Simulation summary

Experimentally, Cu3Sn (phase not stated) has a formation enthalpy of -8 kcal/mol (298 K). According to rSCAN, Cu3Sn in P63/mmc (remark: doubtful: it includes the strain energy of another functional's geometry) has a formation energy per atom of 0.02 eV atom⁻¹.
According to PBEsol, Al4PAs3 in Cm ((001) plane strained biaxially by -1.5%) has a lattice parameter along the a axis of 14.53 Å, a length of lattice vector b of 3.912 Å, a c-axis lattice parameter of 6.910 Å, a ρ of 3.450 g/cc, a mean distance to the closest neighbouring atom of 2.403 Å and a shortest As–X distance (X in the first shell) of 2.422 Å.
According to PBEsol, CaCu5 in P6/mmm ((0001) plane strained biaxially by +1%) has a volume of 14.7 Å³ per atom.
As measured, Mg0.25Zn0.75O (alloy, wurtzite, P63mc) has a band gap of 3.8 eV (film, 300 K, optical absorption). According to PBEsol+D3, MgZn3O4 in P3m1 (+1% biaxial strain in the (0001) plane) has a theoretical VBM–CBM gap of 1.33 eV.
At the PET-MAD-S 1.6 (machine-learned potential) level, half-Heusler TiNiSi (+1.6% axial strain in the [111] direction) shows a strain energy per atom of 2.679 meV per atom and a σ (uniaxial, tension positive) of 3.879 GPa.
At the rev-vdW-DF2 level, a 2D sheet of SnGeSe2 (biaxial in-plane strain ε = +4.5%) shows a theoretical min. direct gap of 1.316 eV.
According to PBEsol, Ba2SnPbO6 in Fm-3m (+1.6% biaxial strain in the (110) plane) has a strain energy per atom of 5.734 meV per atom and an average in-plane stress (tensile positive) of 3.937 GPa.
At the PBE+D3(BJ) level, InGaS2 in P-6m2 (on the lattice of InGaSe2) shows a polycrystalline shear modulus in the Voigt-Reuss-Hill approximation of 12.05 GPa, a Hill Young's modulus EH of 27.16 GPa, a C11 of 63.69 GPa, a C12 of 12.34 GPa and a C13 of 0.71 GPa.
At the PBE level, Ru3Co6Ni5 in P3m1 shows a DOS near EF (about ±0.4 eV) of 1.253 states/eV per atom, a spin polarisation near the Fermi level of -25.40 % and a highest spin magnetic moment among all atomic sites of 1.732 Bohr magnetons.
According to PBEsol, Ag2H in P-3m1 has a volume of 12.1 Å³ per atom.
At the MACE-MPA-0 (machine-learned potential) level, GaAlAsSb in Pmm2 shows a polycrystalline shear modulus in the Voigt-Reuss-Hill approximation of 28.20 GPa and a Hill Young's modulus EH of 72.40 GPa.
At the LDA level, Ti3Cu2Ru in Pmmn shows a ρ of 7.544 g/cc, a mean distance to the closest neighbouring atom of 2.507 Å, a lattice parameter along the a axis of 3.072 Å, a length of lattice vector b of 9.275 Å, a c-axis lattice parameter of 5.743 Å and an average nearest-neighbor distance at the 13-coordinate Ru site of 2.732 Å.
According to GLLB-SC, Si2N2O in Cmc21 (at 10 GPa) has a theoretical min. direct gap of 8.765 eV.
In experiments on Fe0.5Ni0.5 (alloy, Fm-3m), the saturation moment per atom is 1.69 μB (experimental value quoted from Swartzendruber et al.). According to PW91, NiFe in R-3m has a net magnetic moment μ of 1.55 Bohr magnetons per atom.
As measured, Pt (Fm-3m) has a C44 of 76.5 GPa (fcc), a Poisson's ratio of 0.39 (298 K), a longitudinal speed of sound of 3.96 km/s (polycrystal, 293 K), a transverse speed of sound of 1.72 km/s and a Debye temperature of 240 K (fcc). According to PBEsol, Pt in Fm-3m has a C44 of 78.84 GPa, a VRH Poisson's ratio of 0.393, an isotropic aggregate VP of 4.197 km/s, a transverse sound velocity vt of the polycrystalline aggregate of 1.762 km/s and a θD^el of 240.5 K.
Measurements on MnSn2 (I4/mcm) find a volume of 20.13 Å³/atom (diffraction). According to PBEsol, manganese distannide (MnSn2) in I4/mcm has a volume of 18.8 Å³ per atom.
At the PBE level, Fe2Ni2O in Cmmm (+0.75% axial strain in the [001] direction) shows a net magnetic moment μ of 1.52 Bohr magnetons per atom.
At the revPBE level, VHfCN in R3m shows a DOS near EF (about ±0.2 eV) of 0.442 states/eV per atom and an average electron speed at the Fermi level of 4.053 10⁵ m/s.
According to PBE, Ta2NbN3 in P-6m2 (+0.8% axial strain in the [1-100] direction) has a lattice parameter along the a axis of 2.971 Å, a c-axis lattice parameter of 8.675 Å, a ρ of 12.51 g/cc, a mean distance to the closest neighbouring atom of 2.234 Å, a shortest N–X distance (X in the first shell) of 2.231 Å and a longest N bond length in the first coordination shell of 2.249 Å.
According to PBE+U, MgNiMn3O8 in R-3m has a formation energy per atom of -1.95 eV atom⁻¹.
According to r2SCAN+rVV10, Sn2WMoSe8 in Imm2 (+2.4% uniaxial strain along [001]) has a DOS near EF (about ±0.4 eV) of 0.186 states/eV per atom, a strain energy per atom of 5.029 meV per atom and a σ (uniaxial, tension positive) of 3.025 GPa.
At the HSE06 level, LiBiHf2O6 in P4/mmm (on the lattice of LiBiTi2O6) shows a theoretical min. direct gap of 4.111 eV.
According to SevenNet-0 (machine-learned potential), WMoCo6 in P4/mmm has a volume of 11.6 Å³ per atom.
Measurements on In (phase not stated) find a band gap of 0 eV (a metal, no gap). At the optB88-vdW level, fcc indium metal shows a theoretical VBM–CBM gap of 0.00 eV.
According to PBE, titanium orthosilicate (TiSiO4) in Cmmm ((010) plane strained biaxially by -0.8%) has a lowest optical phonon frequency at Γ (imaginary shown as negative) of 105.3 cm⁻¹.
According to LDA (VWN), FeCoNi2 in R-3m ((0001) plane strained biaxially by -0.5%) has a DOS near EF (about ±0.2 eV) of 1.129 states/eV per atom, an average electron speed at the Fermi level of 2.941 10⁵ m/s, a spin polarisation near the Fermi level of -56.49 % and a highest spin magnetic moment among all atomic sites of 2.203 Bohr magnetons.
According to MACE-MPA-0 (machine-learned potential), HfZr2N3 in P-3m1 has a volume of 12.1 Å³ per atom.
At the r²SCAN level, Ta3NbN4O4 in Cm ((100) plane strained biaxially by -2%) (remark: doubtful) shows an effective mass of electrons of 0.90 m_0.
At the PET-OMat-S (machine-learned potential) level, Zr3Ta3Ga4 in Amm2 ((001) plane strained biaxially by -1.6%) shows a volume of 17.9 Å³ per atom.
According to PBE, ScAlO3 in R-3c (remark: doubtful: the cell is unstable against strain in DFT) has a C11 of 216.1 GPa, a C12 of 352.1 GPa, a C13 of 82.40 GPa, a C33 of 298.8 GPa and a C44 of 94.97 GPa.
At the PBEsol level, SnSi2Ge3 in I-4m2 (+1% biaxial strain in the (001) plane) shows a volume of 23.7 Å³ per atom.
According to PBE, ScZnTl in P63/mmc (remark: without LO-TO splitting) has a highest phonon wavenumber at q = 0 (without LO–TO splitting) of 231 cm⁻¹.